tetragonal BaAl4 (I4/mmm)
functional: r2SCAN meta-GGA
net spin moment: 0.00 Bohr magnetons per atom

GaAl(H2S)BrCl5·H2O (P-1)
functional: HSE06 hybrid DFT
calculated lowest direct bandgap: 5.48 eV

ZnCN2 (I-4m2)
functional: an optimally tuned hybrid with spin-orbit coupling
calculated Eg: 5.44 eV
lab value: ZnCN2 (I-42d): band gap 4.32 eV (indirect gap)

tetragonal ZnMnS2(1 0 2) (I-42d)
functional: r2SCAN meta-GGA
E_vac − E_VBM: 6.13 eV

orthorhombic NiPd3O4 (Pnnm)
functional: r2SCAN+U
mean atomic volume: 12.1 Å^3/atom

Mg3WN4 (Pmn21), (010) surface
functional: r2SCAN meta-GGA
surface energy γ: 1.23 J/m²

Li8InGa7Te16 (P-4)
functional: r2SCAN+rVV10
D_calc: 4.69 g/cc
energy above the lowest-energy combination of other phases: 2 meV/atom
E_coh: 3.12 eV/atom

cubic Rb2Ba2Mg7Ga4F24 (Fd-3m)
functional: r2SCAN meta-GGA
mean atomic volume: 13.5 Å^3/atom

cubic MgSc3N4 (Pm-3m)
functional: r2SCAN meta-GGA
modulus of elasticity in shear: 121 GPa
E-modulus: 301 GPa

tetragonal KReO4 (I41/amd)
functional: r2SCAN meta-GGA
net spin moment: 0.00 Bohr magnetons per atom

orthorhombic Pb3MoO6(3 1 0) (Cmc21)
functional: r2SCAN meta-GGA
surface energy γ: 0.23 J/m²

rhombohedral K6Na6WO6 (R-3)
functional: r2SCAN, from the optical spectrum
ωp,intra: 1.72 eV

monoclinic CsCuZnTiS4 (P2)
functional: HSEsol
static relative permittivity: 8.2

YMg5Zr4 (Cmmm), spin-orbit: if heavy
functional: r2SCAN with the coupling to phonons
Sommerfeld constant from r2SCAN with any spin-orbit coupling correction included: 32.80 mJ/(mol K²)

triclinic NiHfGe2O7 (P1)
functional: r2SCAN meta-GGA
formation energy: -2.19 eV/atom

cubic Ca3InO4 (Pm-3m)
functional: r2SCAN meta-GGA
frequency of the softest optical mode at the Brillouin-zone center: 59 cm-1
maximum zone-center phonon frequency without the nonanalytic correction: 348 cm-1